formula; space group; case; method; remark; ω_max(Γ) [cm^-1]; experiment
tetragonal GaIn2As2Sb; I-4m2, #119; -; DFT-LDA; without LO-TO splitting; 239; -
Si4GeSn3; Cmm2; +3% biaxial strain in the (001) plane; GFN1-xTB (tight binding); without LO-TO splitting; 437; -
hexagonal Ca2Cu2SiGe; P-6m2, #187; -; DFT (PBEsol); without LO-TO splitting; 310; -
trigonal TlCdRhCl6; P312, #149; +1% equibiaxial strain in (10-10), other strain components zero; r2SCAN meta-GGA; without LO-TO splitting; 306; -
monoclinic Nb2S5; C2/c, #15; -; PET-OMat-S (machine-learned potential); without LO-TO splitting; 448; -
monoclinic CdZn3Se3Te; Cm, #8; +3% uniaxial deformation along [001], cell otherwise fixed; HSE06 hybrid DFT; without LO-TO splitting; 191; -
Ruddlesden-Popper Sr2TiO4; I4/mmm, #139; -; DFT (PBEsol); without LO-TO splitting; 557; highest zone-centre phonon = 578 cm⁻¹ (powder, Raman)
Z-phase TaCrN; -; +0.75% isotropic strain within the (001) plane; HSE06 hybrid DFT; without LO-TO splitting; 599; -
Ca3N2; P-3m1; -2.4% biaxial strain in the (10-10) plane; HSE06 hybrid DFT; without LO-TO splitting; 433; -
hexagonal Na3Sr3AsSb2; P-62m, #189; at p = 3 GPa; r2SCAN meta-GGA; without LO-TO splitting; 223; -
trigonal Zn6S2SeTe3; P3m1, #156; -; Stillinger-Weber (force field); without LO-TO splitting; 416; -
tetragonal Ca3Hf2O7; I4/mmm, #139; -; HSE06 hybrid DFT; without LO-TO splitting; 796; -